First-principles data

ordered Cs4.5K1.5InAs3 (space group Pm) by GGA-PBE → mixing enthalpy with respect to P21/m Cs6InAs3 and P21/m K6InAs3 7.667 meV/atom
elemental sulfur (001) surface (space group Pm-3m), 15.2 Å slab by GGA-PBEsol (remark: doubtful: the cells may differ in a second way, such as a distortion that only some of them made, so their differences needn't come from the stated change) → surface energy per unit area 0.2 J/m^2
EuNi2As2 (space group I4/mmm) by GGA-PBE → unit-cell edge length a 4.109 Å, unit-cell edge length c 10.14 Å [observed: a = 4.114, c = 10.091 Å (tetragonal ThCr2Si2-type, single crystal, 300 K, diffraction)]
HfZr2N3 (space group I4/mmm), (110) surface, 4.5 Å film by GGA-PBEsol → theoretical bandgap energy 0.0 eV
LiHg3 (space group P6_3/mmc), neutral B in an interstitial position, biaxially strained by +1.2% in the (0001) plane, supercell of 24 atoms, mercury-rich by GGA-PBEsol (remark: doubtful) → defect formation enthalpy ΔH_f 2.6 eV
Nowotny–Juza lithium zinc phosphide by SCAN → cell volume per atom 15 Å³ per atom [observed: volume = 16.08 Å³/atom (diffraction)]
ScInO3 (100) surface (space group C2/m), 17.3 Å slab by DFT-LDA → EA 4.9 eV
W3S4Se2 (space group Cm), ultrathin sheet, 2-layer slab by optB88-vdW → effective mass of electrons 0.35 m_0
ordered MoS0.5SeTe0.5 (space group P3m1), biaxially strained by +1.6% in the (0001) plane by PBE+D3(BJ) → theoretical E_gap (HOMO-LUMO) 0.183 eV
BiSbSTe2 (010) surface (space group Cm), 6.3 Å slab by GGA-PBEsol → ionization energy 4.6 eV
IrRh2Sn (100) surface (space group I4/mmm), 7.9 Å slab by GGA-PBEsol → average nearest-neighbor distance 2.686 Å, slab thickness between the outermost nuclei 6.279 Å, smallest interatomic separation 2.656 Å
MoPt2-type VPt2 (space group Immm), (001) surface, 16.9 Å film by DFT-LDA (remark: doubtful: it includes the strain energy of another functional's geometry) → surface energy per unit area 2.9 J/m^2